Calculations on the (101) surface of CsCuF3 [P4/mbm] (10.0 Å film) with r²SCAN yield an IP of 6.18 eV.

Calculations on orthorhombic CuSSc2 [Cmcm] with optB88-vdW yield a near-Fermi-level density of states (DOS, window half-width ≈ 0.2 eV) of 0.557 states/eV per atom.

Calculations on a neutral native lithium interstitial (Li_i) in trigonal BaLi2MnO8V2 [P-3] (periodic cell with 42 atoms) with r²SCAN yield a net spin magnetic moment per cell of 16 Bohr magnetons and a largest single-site spin moment (m_max) of 4.270 Bohr magnetons.

Calculations on a cubic BaCaInZn(110) slab [F-43m] (8.3 Å thin film) with r²SCAN yield a WF of 2.95 eV.

With PET-OMAD-S (machine-learned potential), we obtain for the (110) surface of Mg3ZrAu2 [Pmc21] (12.1 Å film) a surface energy of 1.36 J m-2.

Calculations on tetragonal Bi2ClEuO4 [P4/mmm] with PBEsol yield a length of lattice vector a of 3.872 angstrom and a unit-cell parameter c of 8.901 angstrom. As measured, it has a = 3.881, c = 8.933 Å (diffraction).

With PBEsol, we obtain for a neutral yttrium-site vacancy (V_Y) (14-fold site) in tetragonal NiRu2Y3 [P4/mmm] (periodic cell with 24 atoms) a near-Fermi-level density of states (DOS, window half-width ≈ 0.4 eV) of 0.871 states/eV per atom.

Calculations on monoclinic ordered Hf0.5Ti0.5SeTe [Cm] with r²SCAN-L (remark: doubtful: it includes the strain energy of another functional's geometry) yield a formation energy of -1.10 eV atom⁻¹.

With HSE06+D3, we obtain for rhombohedral yttrium(III) iodide [R-3] a calculated bandgap energy of 3.95 eV.

With SOGGA, we obtain for tetragonal Ag2CaGa2 [P4/nmm] a near-Fermi-level density of states (DOS, window half-width ≈ 0.4 eV) of 0.443 states/eV per atom.

With vdW-DF-cx, we obtain for tetragonal InLa4MgPt4 [P4/m] (remark: doubtful: it includes the strain energy of another functional's geometry) a formation energy of -0.98 eV atom⁻¹.

Calculations on cobalt replacing zinc (Co_Zn) in monoclinic zinc tungstate [P2/c] (substituted fraction x = 1/8) with PBEsol yield an energy of substitution of 1.78 eV.

Calculations on the (010) surface of SrHOI [Pnma] (8.4 Å film) with HSE06 yield an IP of 5.92 eV.

Calculations on HfTi4N5 [I4/mmm] with MACE-MPA-0 (machine-learned potential) yield a formation energy of -1.78 eV atom⁻¹.

Calculations on tetragonal GaIn8 [I4/mmm] with MACE-MPA-0 (machine-learned potential) (remark: doubtful: it relaxed to a cell whose proportions differ from the given one's by over 8%) yield a Voigt–Reuss–Hill shear modulus of 4.37 GPa, an E_VRH of 12.57 GPa, an elastic stiffness coefficient c11 of 40.34 GPa, an elastic stiffness coefficient c12 of 27.71 GPa, an elastic stiffness coefficient c13 of 31.74 GPa and an elastic stiffness coefficient c33 of 37.49 GPa.

Calculations on tin replacing sulfur (Sn_S) (site 8 of 8) in trigonal zinc sulphide [P3m1] (x_Sn = 4.17%) with r²SCAN yield a length of lattice vector a of 3.818 angstrom, a unit-cell parameter c of 25.29 angstrom, an avg. dopant–NN distance (4 neighbors) of 2.600 angstrom and a relative change in mean atomic volume of 1.932 %.

Calculations on Cr2CuAgSbS6 [C2] with LDA yield a calculated bandgap energy of 0.28 eV.

With HISS, we obtain for a tetragonal ordered BeSn0.5Si0.5P2(100) slab [I-4] (10.5 Å thin film) a calculated minimum vertical band gap of 0.654 eV.

With HSE06, we obtain for monoclinic Mg3SSe2 [Cc] a formation energy of -1.46 eV atom⁻¹.

With HSEsol, we obtain for the (001) surface of Cs2CaF4 [I4/mmm] (14.7 Å film) a calculated bandgap energy of 6.83 eV.

With vdW-DF2, we obtain for tetragonal HfN5NbZr3 [I4mm] (remark: doubtful) a near-Fermi-level density of states (DOS, window half-width ≈ 0.4 eV) of 0.364 states/eV per atom.

Calculations on monoclinic CaMg2Zn9 [C2/m] with LDA yield a near-Fermi-level density of states (DOS, window half-width ≈ 0.4 eV) of 0.277 states/eV per atom.

Calculations on a tetragonal Hf2MgNi2(100) slab [P4/mbm] (7.2 Å thin film) with PBEsol yield a WF of 4.01 eV.

Calculations on carbon replacing phosphorus (C_P) (site 2 of 2) in orthorhombic Al6As3GaP4 [Imm2] (substituted fraction x = 1/8) with r²SCAN yield a length of lattice vector a of 3.879 angstrom, a b-axis lattice constant of 27.29 angstrom, a unit-cell parameter c of 5.471 angstrom, an avg. dopant–NN distance (4 neighbors) of 2.000 angstrom and a relative change in mean atomic volume of -3.776 %.

With HSE06+D3(BJ), we obtain for a trigonal AlGaNP(11-20) slab [P3m1] (5.2 Å thin film) a CBM depth below vacuum of 3.96 eV.

Calculations on ZnCdSn2As3Sb [P1] with r²SCAN yield an atomic volume of 28.3 Å³ per atom.

Calculations on LiPrGe [P-62m] with HSE06 yield a largest single-site spin moment (m_max) of 2.003 Bohr magnetons.

Calculations on an orthorhombic BaCd2(110) slab [Imma] (11.0 Å thin film) with PBEsol yield a surface energy of 0.66 J m-2.

Calculations on HfV2MoO6 [R3] with PBEsol yield a largest single-site spin moment (m_max) of 1.701 Bohr magnetons.

Calculations on an orthorhombic CrN3Zr2(010) slab [Immm] (4.5 Å thin film) with HSE06 yield a net magnetic moment μ of 0.52 μ_B/atom.

With r²SCAN, we obtain for orthorhombic Ag3CuLa2 [Pmm2] a length of lattice vector a of 3.827 angstrom, a b-axis lattice constant of 4.653 angstrom, a unit-cell parameter c of 8.053 angstrom, a calculated density of 7.700 g/cm^3, an avg. NN distance rNN of 2.831 angstrom and an average bond length from Cu to its 3 closest atoms of 2.627 angstrom.

Calculations on Ta8Ir [I4/mmm] with HSE12s yield a near-Fermi-level density of states (DOS, window half-width ≈ 0.2 eV) of 0.772 states/eV per atom.